Simulation summary

## In3AsP2 in Cc, #9
r2SCAN+rVV10 results
computed least direct gap: 0.74 eV

## thulium orthovanadate in I4_1/amd, #141
DFT-HSE06 results
remark: 4f levels left out
computed least direct gap: 4.47 eV
computed band gap with spin-orbit coupling: 4.47 eV
experiment: band gap 3.7 eV (optical measurement)